Calculated properties

Formula; Symmetry; System; Theory; Remark; Highest-frequency Γ mode without LO–TO splitting [cm-1]; experimental value
K2 O3 Ti1; Imm2, orthorhombic; -; r2SCAN; without LO-TO splitting; 835; -
Ni1 Pd1 Sn1 Ti1; F-43m, cubic; -; LDA; without LO-TO splitting; 198; -
Mo3 Ni2 Ta1; Fmm2, orthorhombic; -; HSE06; without LO-TO splitting; 337; -
MgCd2AsClI2; Pm; on the lattice of MgZn2AsClI2; PET-MAD-S 1.6 (machine-learned potential); without LO-TO splitting; 345; -
AsCl2Br; P1; at 6 GPa; HSE06+D3; without LO-TO splitting; 369; -
V2GaC MAX phase; -; -1.5% (0001) biaxial strain; PBEsol; without LO-TO splitting; 740; -
Cu2 O3 Si1; Cmc2_1, orthorhombic; +0.8% (100) biaxial strain; r²SCAN+D3(BJ); without LO-TO splitting; 1146; -
Al1 Mg3 Y4; P4/mmm, tetragonal; -; PBEsol; without LO-TO splitting; 234; -
Mg3 Mo1 O6; R3, rhombohedral; -; PBEsol; without LO-TO splitting; 775; -
Al2 N1 P1; P3m1, trigonal; -; r2SCAN; without LO-TO splitting; 753; -
β-SnTe; -; +1% uniaxial strain parallel to [110]; PET-MAD-S 1.6 (machine-learned potential); without LO-TO splitting; 12; unstrained SnTe (rock salt, Fm-3m): zone-centre TO phonon 3.2 meV, or 25.8 cm⁻¹ (4 K)
ordered In0.2Al0.8N; I-4, tetragonal; -; PET-OMAD-S (machine-learned potential); without LO-TO splitting; 696; -
Sn2Ge5C; Cmm2; +0.8% biaxial strain in the (100) plane; PET-OMat-S (machine-learned potential); without LO-TO splitting; 455; -
Bi1 Nb1 O6 Pb2; P4/mmm, tetragonal; -; MACE-MPA-0 (machine-learned potential); without LO-TO splitting; 690; -
ordered Mn2In0.5Al0.5; Cmmm, orthorhombic; -; PET-OMat-S (machine-learned potential); without LO-TO splitting; 321; -
Cu1 Ga1 Ir1 Ti1; F-43m, cubic; -; PBEsol; without LO-TO splitting; 246; -
Bi1 F4 Na1; I4_1/amd, tetragonal; keeping the AgBiF4 lattice; SevenNet-l3i5 (machine-learned potential); without LO-TO splitting; 378; -
Fe6 Ge1 Zn1; P4/mmm, tetragonal; -1.6% (001) biaxial strain; r2SCAN; without LO-TO splitting; 314; -
Al1 Co2 Si2; P-3m1, trigonal; -; PET-OMat-S (machine-learned potential); without LO-TO splitting; 420; -
Ba2 Cd1 Mg1 Se6 Zn2; C2/m, monoclinic; +0.8% (010) biaxial strain; PBEsol; without LO-TO splitting; 239; -
Hg1 Sc2 Se2 Te2; C2, monoclinic; -; HSE06; without LO-TO splitting; 280; -
wurtzite GaN; -; shear strain of +6.75% between the [1-100] and [11-20] directions; GFN1-xTB (tight binding); without LO-TO splitting; 462; unstrained GaN (P63mc): highest zone-centre phonon 692 cm⁻¹ (300 K, inelastic x-ray scattering)
ordered InAs0.4Sb0.6; Imm2, orthorhombic; -1.5% (001) biaxial strain; PBEsol; without LO-TO splitting; 212; -
C3 Nb4 Ti2; P-3m1, trigonal; -; PBEsol; without LO-TO splitting; 646; -
Ag2 Cs1 K1 O4; C2, monoclinic; -3% (001) biaxial strain; PBEsol; without LO-TO splitting; 590; -
As3 Ga2 In2 Sb1; Amm2, orthorhombic; -; PBEsol; without LO-TO splitting; 233; -
Br6 K2 La1 Rb1; R3, rhombohedral; -; N12; without LO-TO splitting; 156; -
Mg2 O7 Ta2; Fd-3m, cubic; -; SevenNet-l3i5 (machine-learned potential); without LO-TO splitting; 917; -
In6Al2O; Fm-3m; -; PBEsol; without LO-TO splitting; 199; -
SO2; Aea2; at 3 GPa; LDA; without LO-TO splitting; 1215; SO2 (Aea2) at ambient pressure: highest zone-centre phonon 1322 cm⁻¹ (infrared absorption)
Co2 In3; P-3m1, trigonal; -; r2SCAN; without LO-TO splitting; 218; -
Ge1 S2; Ibam, orthorhombic; -; r²SCAN+D3(BJ); without LO-TO splitting; 457; -